Calculated properties

When the (210) Zr3In surface [No. 223] is calculated with DFT-r2SCAN, the surface energy γ is 1.73 J/m².
When VIr4Zn3 [No. 59] is calculated with DFT-r2SCAN, the B_0 is 249 GPa.
When Li12UMo5O24 [P1] is calculated with DFT-HSE06, the atomic volume is 13.6 Å3/atom.
We ran r2SCAN+rVV10 on Li2HoYTe4 [No. 10] (remark: 4f levels left out) and found that its calculated band gap E_g is 0.72 eV.
We ran r2SCAN+rVV10 on Sr2Ru3O8 [No. 12] and found that its ΔE_f is -1.84 eV/atom.
We ran DFT-r2SCAN on Cs2MgI2Cl2 [No. 139] and found that its atomic volume is 37.5 Å3/atom.
We ran r2SCAN+rVV10 on the (101) surface of GdSc22AlTe12S24 [Pmm2] and found that its surface energy γ is 0.61 J/m².
We ran DFT-r2SCAN on CsB4O6 [P-3] and found that its B_0 is 29 GPa.
We ran DFT-r2SCAN on FePt8 [No. 139] and found that its atomic volume is 15.0 Å3/atom.
When LaCu3Se3 [Pnma] is calculated with HSE06+D3, the ΔE_f is -0.99 eV/atom.
When Al on Ti's site in Pb3LaRhTi3O12 [R3] is calculated with DFT-r2SCAN, the acceptor-related photoluminescence bandwidth (room temperature) is 0.46 eV.
When CoNiBeSi [No. 216] is calculated with DFT-r2SCAN, the net magnetization is 0.31 μ_B/atom.
When AlAsO4 [C2221] is calculated with DFT-r2SCAN, the net magnetization is 0.00 μ_B/atom.
We ran r2SCAN+rVV10 on YWB4 [Pbam] and found that its G-modulus is 209 GPa and its E is 482 GPa.
We ran DFT-HSE06 on Mg6PtO8 [No. 63] and found that its atomic volume is 10.0 Å3/atom.
We ran DFT-r2SCAN on TiNiRh2 [P4/mmm] and found that its ΔE_f is -0.61 eV/atom.
When Se2S6 (diselenium hexasulfide) [No. 70] is calculated with r2SCAN+rVV10, the theoretical density is 2.77 g/cm^3, the energy above the lowest-energy combination of other phases is 22 meV per atom and the cohesive energy of the solid is 2.96 eV/atom. When Se2S6 (phase not stated) is measured, the density is 2.44 g/cm³.
When BaSrC3 [No. 12] is calculated with DFT-HSE06, the calculated lowest direct bandgap is 0.91 eV and the bandgap calculated with spin–orbit coupling (SOC) is 0.91 eV.
We ran r2SCAN+rVV10 on the (10-14) NaNbTe2 surface [No. 160] (remark: may be polar) and found that its surface energy γ is 0.65 J/m².
We ran r2SCAN+U+rVV10 on MnGe2O6 [No. 136] and found that its atomic volume is 9.2 Å3/atom.
We ran DFT-r2SCAN on the (110) ScTiAl4 surface [No. 216] and found that its E_vac − E_F is 4.38 eV.
We ran DFT-r2SCAN on TaNb2AuC2S [No. 160] and found that its energy above the lowest-energy combination of other phases is 43 meV per atom and its density of states at the Fermi energy is 0.48 per eV per atom.
When Mo36N19 [No. 12] is calculated with DFT-r2SCAN, the G-modulus is 112 GPa and the E is 300 GPa.
We ran DFT-r2SCAN on the (111) surface of NdRuSi2 [P21/m] and found that its surface energy γ is 1.51 J/m².
We ran r2SCAN, with faces that a learned potential relaxed and DFT didn't on NdTaO4 [P2] and found that its E_f (5 nm NP, from slabs relaxed by MLIP, not DFT) is -3.347 eV/atom.
We ran DFT-r2SCAN on the (130) Y4TaN5 surface [No. 79] and found that its surface energy γ is 1.20 J/m².
When Ta7W [No. 229] is calculated with r2SCAN+rVV10, the average surface energy of the equilibrium crystal shape is 3.12 J/m², the largest {hkl} Wulff area fraction is 50 %, the flatness of the Wulff construction is 1, the equilibrium crystal shape (ECS) elongation is 1, the particle sphericity from the Wulff construction is 0.97 and the energy of formation of a 5 nm nanocrystal is 0.408 eV/atom.
We ran r2SCAN+rVV10 on 2H-tungsten sulfoselenide and found that its B_0 is 57 GPa.
When Li7Ti12CuB32Cl [No. 160] is calculated with DFT-r2SCAN, the average surface energy of the equilibrium crystal shape is 0.59 J/m², the largest {hkl} Wulff area fraction is 84 %, the flatness of the Wulff construction is 12.06, the equilibrium crystal shape (ECS) elongation is 1 and the particle sphericity from the Wulff construction is 0.40.
When the (010) surface of Zn3Ga2Sn2SiN8 [Pc] is calculated with DFT-r2SCAN, the surface energy γ is 1.77 J/m².
When BSe [R-3m] is calculated with HSE06+D3, the calculated band gap E_g is 2.43 eV.
When 3R beta-copper(I) thiocyanate is calculated with DFT-HSE06, the calculated lowest direct bandgap is 3.76 eV. Experiment gives CuSCN (rhombohedral beta-CuSCN, R3m) a smallest direct gap of 3.84 eV (film, UV-vis absorption).